Calculated properties

HSE run on boron antimonide (space group P4_2/mnm) (remark: without LO-TO splitting) finished: ω_max(Γ) = 685 cm-1
r²SCAN run on LiInO2 (space group I41/amd) finished: cell volume per atom = 11 Å3/atom
MN12-SX run on beta-trisilicon tetranitride finished: theoretical smallest direct gap = 5.970 eV; vs measured: Si3N4 (c (cubic), Fd-3m): band gap 4.8 eV
r²SCAN+D3(BJ)-ATM run on K4BeP2 (space group R-3m) finished: cell volume per atom = 31 Å3/atom; vs measured: volume 32.36 Å³/atom (diffraction)
HSE run on Ti5Mo3 (space group Im-3m) finished: theoretical energy band gap = 0.0 eV; vs measured: Ti0.625Mo0.375 (alloy, bcc, Im-3m): band gap 0 eV (a metal, no gap)
GGA-PBEsol run on La2Pt2Zn (space group Immm) finished: cell volume per atom = 22 Å3/atom
GGA-PBEsol run on MgAl4 (space group I4/m) finished: cell volume per atom = 17 Å3/atom
r²SCAN run on VRuPdAu (space group Pmmm) (remark: doubtful) finished: heat of formation = -0.1 eV/atom
PET-OMAD-S (machine-learned potential) run on PtAu (space group R-3m), in the unit cell of PtPd (remark: without LO-TO splitting) finished: ω_max(Γ) = 221 cm-1
GGA-PBEsol run on WIn2AsO8 (space group Cmmm) finished: electronic density of states near the Fermi level (within about 0.4 eV) = 0.104 states/eV per atom, polycrystalline shear modulus in the Voigt-Reuss-Hill approximation = 79.55 GPa, E_VRH = 205.1 GPa, Poisson's ratio (Voigt–Reuss–Hill average) = 0.289, polycrystalline longitudinal elastic wave velocity v_l = 6.087 km s⁻¹, shear sound speed (polycrystalline) = 3.315 km s⁻¹
GGA-PBEsol run on zincblende tin monocarbide finished: compression modulus = 135 GPa
M05-2X run on CaAgSb (space group P63mc) finished: theoretical smallest direct gap = 3.714 eV
r²SCAN run on MgSnPAs (space group I212121) (remark: without LO-TO splitting) finished: ω_max(Γ) = 338 cm-1
HISS run on Ir10CoNi (space group I4/mmm) (remark: doubtful: the cell isn't fully relaxed) finished: theoretical energy band gap = 0.0 eV
GGA-PBEsol run on LiScTe2 (space group R-3m) finished: cell volume per atom = 25 Å3/atom
PBE0 run on Pb2SnSTe2 (space group Imm2) finished: theoretical energy band gap = 1.1 eV
PET-OMAD-S (machine-learned potential) run on Ir2PdZn3 (space group Cmmm) finished: lowest q = 0 optical phonon frequency ν_opt (minus sign if imaginary) = 51.29 cm-1
PET-OMat-S (machine-learned potential) run on RuCoNiAl3 (space group P4mm) finished: lowest q = 0 optical phonon frequency ν_opt (minus sign if imaginary) = 134.3 cm-1
r²SCAN run on Sr2TiAlO6 (space group Fm-3m) finished: electron-phonon coupling strength λ = 0.158, electron mean free path at 300 K = 7.276 nm
r²SCAN+D3(BJ)+SOC run on ordered In0.2Sc0.2Al0.6N (space group R3m), uniaxially strained by -2.4% along [0001] finished: cell volume per atom = 12 Å3/atom
r²SCAN run on CoCuAl (space group I4mm), uniaxially strained by -1.2% along [110] finished: cell volume per atom = 12 Å3/atom
PBEsol+U run on Cs2PuBr3Cl3 (space group P1) finished: theoretical energy band gap = 1.3 eV
HSE run on CoCuSn2 (space group I-4m2) (remark: doubtful: the run may have ended in a false, metastable or unconverged electronic or spin state) finished: magnetic moment = 0.5 μB per atom
vdW-DF2 run on SrSbAs2 (space group C2/m) finished: enthalpy of mixing ΔH_mix from the C2/m end members SrSb3 and SrAs3 = 5.383 meV atom⁻¹